DFT results

Calculations on 6H-carborundum [P6_3mc, no. 186] (+0.8% biaxial strain in the (0001) plane) with r2SCAN meta-GGA yield an average volume per atom of 10.5 A^3/atom. Experiment gives unstrained SiC (6-layer polytype, P63mc) a volume of 10.36 Å³/atom (diffraction).